Within r2SCAN with HSE06 band edges, Li on Zn's site in kesterite Cu2ZnSnSe4 (I-4) (in the growth that favours it most) is found to have a defect formation energy with E<sub>F</sub> halfway between the VBM and CBM of 0.31 eV.
Aluminum vacancy hopping in TiAl<sub>3</sub> (I4/mmm, #139) (path: the easiest that leads in all three directions) was studied in r2SCAN on a learned potential's paths, where its migration barrier E<sub>m</sub> for 3D percolation equals 1.71 eV.
The oxygen self-interstitial (O<sub>i</sub>) in Au<sub>3</sub>ScO<sub>6</sub> (P-1, #2) was studied in DD-RSH-CAM (remark: further charges may be stable), where its ε(0/1-) − E<sub>v</sub> equals 3.30 eV and its E<sub>c</sub> − ε(0/1-) equals 0.06 eV.
a (101)-oriented ZrP<sub>2</sub>S<sub>7</sub> surface (Fddd, #70) (terminated by S over S, from the bulk band edges) was studied in HSE06, where its electron affinity (EA) equals 4.30 eV.
Within r2SCAN, a (10-11)-oriented BaPd<sub>5</sub> surface (P6/mmm, #191) (terminated by half a layer of Pd over Pd and BaPd<sub>2</sub>) is found to have a mean in-plane tensile surface stress of 1.2 N/m.
Within r2SCAN with HSE06 band edges, Cl on O's site in TiSnO4 (I41md) (site 8b at 0 0.2 0.24) (remark: further charges may be stable) is found to have a number of unpaired electrons per defect of charge +1 of 0.00 and a number of unpaired electrons per defect of charge 0 of 1.
Within HSE06, an aluminum substitutional on magnesium (AlMg) in SrMg<sub>2</sub>S<sub>3</sub> (P-3m1, #164) (remark: further charges may be stable) is found to have an ε(1+/0) − E<sub>v</sub> of 3.20 eV, an E<sub>c</sub> − ε(1+/0) of 0.33 eV, an ε(0/1-) − E<sub>v</sub> of 3.27 eV and an E<sub>c</sub> − ε(0/1-) of 0.27 eV.
Within r2SCAN, a (20-1)-oriented Sr<sub>2</sub>Ru<sub>2</sub>Ge<sub>2</sub>N surface (C2/m, #12) (terminated by half a layer of N over Sr) is found to have an outward relaxation of surface N atoms relative to the slab center of -0.39 Å.
Sc<sub>2</sub>CrC<sub>3</sub> (Pbam, #55) was studied in r2SCAN, where its V/N equals 11.1 Å³ per atom. As measured, Sc2CrC3 (Pbam) has a volume of 11.17 Å³/atom (diffraction).
An antimony substitutional on germanium (SbGe) in SnGe<sub>3</sub>O<sub>8</sub> (Immm, #71) (4f position, fractional coordinates 0.25, 0.5, 0) was studied in DD-RSH-CAM (remark: further charges may be stable), where its ε(1+/0) − E<sub>v</sub> equals 4.64 eV and its E<sub>c</sub> − ε(1+/0) equals 0.02 eV.
The (01-12) surface plane of nordenskiöldine (CaSn(BO<sub>3</sub>)<sub>2</sub>) (terminated by half a layer of O over B, O, half a layer of O and CaSn, from the bulk band edges) was studied in HSE06, where its ionization potential equals 8.90 eV.
Within r2SCAN, a (110)-oriented LaAlO<sub>3</sub> surface (Imma, #74) (terminated by half a layer of LaO<sub>3</sub> over Al) is found to have an E − E<sub>VBM</sub> of occupied surface states of 0.31 eV and a mean in-plane tensile surface stress of 0.7 N/m.
Within r2SCAN with HSE06 band edges, selenium on the indium site (SeIn) in chalcopyrite CuInSe<sub>2</sub> (I-42d, #122) (defect formation energy minimized over growth conditions) is found to have a defect formation energy with E<sub>F</sub> halfway between the VBM and CBM of 1.32 eV.
Within r2SCAN, the scandium-indium pair (ScGa–InGa) in GaN is found to have a pair binding energy for (In<sub>Ga</sub>–Sc<sub>Ga</sub>) (q = 0) from In<sub>Ga</sub> (q = 0) + Sc<sub>Ga</sub> (q = 0) (energy cost of separating the pair) of 0.01 eV.
A chlorine substitutional on oxygen (ClO) in SrAu<sub>2</sub>O<sub>4</sub> (I4<sub>1</sub>/a, #88) (reservoirs: phases into which the host would decompose) was studied in r2SCAN with HSE06 band edges, where its defect formation energy at the valence band maximum (q = +1) equals 0.90 eV, its defect formation energy at the valence band maximum (q = 0) equals 3.26 eV and its defect formation energy at the valence band maximum (q = -1) equals 5.98 eV.
The (20-1) surface of W2As3 (C2/m) (ending in As over W) was studied in r2SCAN, where its workfunction equals 5.37 eV.